Ag2ZnSiTe3S [No. 8]; AMSET without the carriers' screening of phonons (r2SCAN's bands fitted to HSE06's, with spin-orbit coupling); AMSET thermopower at n = 10¹⁹ cm⁻³ and T = 900 K: -249 μV/K; Fröhlich scattering rate for electrons in the pristine material at 900 K: 84.3 per ps; polar optical phonon (POP) fraction of intrinsic electron scattering at 900 K: 90 %
kesterite copper zinc silicon sulfide; r2SCAN+rVV10; theoretical energy gap: 2.1 eV [experiment: Cu2ZnSiS4 (α, orthorhombic): band gap 3.04 eV]
MgNb2N3 [No. 193]; r2SCAN; bulk modulus B_0: 277 GPa
huanzalaite (magnesium tungsten oxide); r2SCAN; lattice thermal conductivity along the most conductive direction at 300 K (BTE, r2SCAN): 10.28 W/(m·K)
tetragonal lithium indium oxide; HSE06; formation enthalpy: -1.8 eV atom⁻¹
ZrPd2 [No. 139]; r2SCAN; plasma energy ħω_p (r2SCAN): 4.51 eV; ρ(300 K) for 8 nm × 8 nm wire from r2SCAN: 26.8 μΩ cm; phonon-limited resistivity at 77 K from the Ziman formula (r2SCAN): 2.96 μΩ cm; Drude relaxation time at 300 K (r2SCAN): 15.2 fs; phonon-limited temperature coefficient of resistivity α (300 K): 0.351 % per K; ρ_max/ρ_min over crystal directions in r2SCAN: 1.88
SiAsSe [No. 2]; r2SCAN+rVV10; aa component of the lattice thermal conductivity tensor at 300 K (BTE with r2SCAN force constants): 5.11 W/(m·K); phonon thermal conductivity along b at 300 K from r²SCAN Boltzmann transport calculations: 13.27 W/(m·K); κ_ph ∥ c (300 K, BTE, r2SCAN): 3.27 W/(m·K); κ-weighted median phonon MFP (r2SCAN, BTE, 300 K): 40.8 nm; directionally averaged lattice thermal conductivity κ_l at 300 K for a monoisotopic composition (Peierls–Boltzmann equation, r2SCAN): 6.65 W/(m·K); relative weight of four-phonon processes in the scattering of heat-conducting phonons at 300 K (r2SCAN Boltzmann transport): 9.8 %
Cu2ZnSiSe2S2 [No. 7], temperature: 300; Boltzmann equation in the hybrid HSE06; average lattice thermal conductivity at 300 K (HSE06): 4.19 W/(m·K); lowest directional lattice thermal conductivity at 300 K from the Boltzmann transport equation with HSE06: 4.06 W/(m·K); lattice thermal conductivity anisotropy ratio κ_max/κ_min at 300 K (BTE, HSE06): 1.06; average fractional linewidth Γ/ω at T = 300 K from the HSE06 phonon BTE: 3.24 %; relative weight of the Wigner coherence term in κ_lat at 300 K (BTE with the HSE06 hybrid functional): 3.24 %
CsZnP [No. 194]; r2SCAN; total magnetic moment per atom: 0.0 μ_B/atom
TiGeO4 [Cmmm], temperature: 300, grain: 20; Boltzmann equation in PBEsol; average phonon thermal conductivity at 300 K from Boltzmann transport with the PBEsol functional: 16.64 W/(m·K); lowest directional κ_L at 300 K from the PBEsol phonon Boltzmann transport equation: 10.71 W/(m·K); ratio of highest to lowest directional lattice thermal conductivity at 300 K from the Boltzmann transport equation with PBEsol: 2.30; mean relative phonon linewidth at 300 K (BTE, PBEsol): 2.64 %; interband tunnelling share of κ_lat at 300 K (Boltzmann equation, PBEsol functional): 3.04 %; directionally averaged κ_L at 300 K for 20 nm grains from the PBEsol phonon BTE: 7.96 W/(m·K)
Zn2GaO2N [No. 36]; r2SCAN; theoretical energy gap: 1.6 eV
HgAl2S4 [I-4]; r2SCAN; cell volume per atom: 23 A^3/atom [experiment: volume 22.07 Å³/atom (diffraction)]
(017) La3Ag2Zn2Si4 surface [No. 71]; r2SCAN; work function Φ: 3.7 eV
LiSmMo2O8 [I-4]; HSE06; formation enthalpy: -2.4 eV atom⁻¹
(11-1) wolframite nickel(II) tungstate surface; r2SCAN; E_surf: 0.9 J/m2
K2Cd2Ge2O7 [No. 162]; PBE0 (remark: without LO-TO splitting); maximum zone-center phonon frequency (no LO-TO splitting): 894 cm^-1
(0001) Li3YS3 surface [No. 148]; r2SCAN; E_vac − E_VBM: 5.0 eV
Ni6BeSi [No. 123]; r2SCAN, with independent particles; k (film, λ = 193 nm): 1.91; index of refraction of the film at 193 nm: 1.58
CeVO4Cl [No. 12]; r2SCAN+U; bulk modulus B_0: 89 GPa
LiGaPo2 [No. 122]; r2SCAN+rVV10; total magnetic moment per atom: 0.0 μ_B/atom
Ti2Si [No. 140], wavelength: 633, thickness: 10; PBEsol; average 400–700 nm optical absorption per particle volume for a small spherical nanoparticle in water: 14.8 μm² per μm³; average 700–1350 nm optical absorption per particle volume for a small spherical nanoparticle in water: 4.7 μm² per μm³; mean imaginary relative permittivity ε″ due to interband transitions in the 800–2500 nm range: 37.2
Gd2W4O15 [No. 2]; derived from displacements and Berry phases for the dielectric response (r2SCAN+U+rVV10); lowest polar transverse optical phonon frequency ω_TO: 79 cm^-1
La3BiS6 [No. 11], temperature: 900, bands: hse06, carriers: holes, doping: 19; perturbation theory (r2SCAN); electronic contribution to the dielectric constant as entered in AMSET: 8.2
Hf(SeO4)2 [No. 62]; r2SCAN; total magnetic moment per atom: 0.0 μ_B/atom
double perovskite YNMO; Boltzmann equation in r2SCAN+U (remark: without scattering by spins); r2SCAN+U Boltzmann-transport phonon thermal conductivity anisotropy factor (highest/lowest direction) at T = 300 K: 1.15; lattice thermal conductivity along the least conductive direction at 300 K (BTE, r2SCAN+U): 7.15 W/(m·K); orientation-averaged phonon thermal conductivity at T = 300 K from r²SCAN+U Boltzmann transport calculations: 7.64 W/(m·K)
monoclinic gadolinium(III) oxide [No. 12]; r2SCAN; lowest optical phonon frequency ω_opt(Γ): 68 cm^-1
LuNi4As2 [P42/mnm], (210) surface, no spin; r2SCAN; E_surf: 1.6 J/m2
YRuGa2 [No. 62]; r2SCAN; total magnetic moment per atom: 0.0 μ_B/atom
BeCdGe2As4 [No. 82], temperature: 300, grain: 20, mass of: Be, mass: 72.6; Boltzmann equation in r2SCAN, with Be's mass set to 72.6; directionally averaged κ_L at 300 K from the r2SCAN phonon BTE with one element's mass altered: 11.36 W/(m·K); phonon thermal conductivity κ_ph in the highest-κ direction at 300 K, from the Boltzmann equation with r2SCAN and a modified mass for one element: 11.65 W/(m·K); lowest directional κ_L at 300 K (r2SCAN, phonon BTE, mass of one element altered): 10.80 W/(m·K); κ_L,max/κ_L,min at 300 K (r²SCAN, BTE, mass of one element modified): 1.08; direction-averaged κ_L at 300 K without isotope scattering (r2SCAN phonon BTE, modified atomic mass for one element): 11.56 W/(m·K); mean fractional linewidth ⟨Γ/ω⟩ at T = 300 K from the phonon BTE (r2SCAN, one element assigned a different mass): 0.82 %
Mg2AlSbN4 [No. 31]; HSE06; theoretical energy gap: 3.1 eV
Li2PbSiS4 [I-42m]; r2SCAN; formation enthalpy: -1.1 eV atom⁻¹
TaMoTe4 [No. 31]; optB86b-vdW; formation enthalpy: -0.3 eV atom⁻¹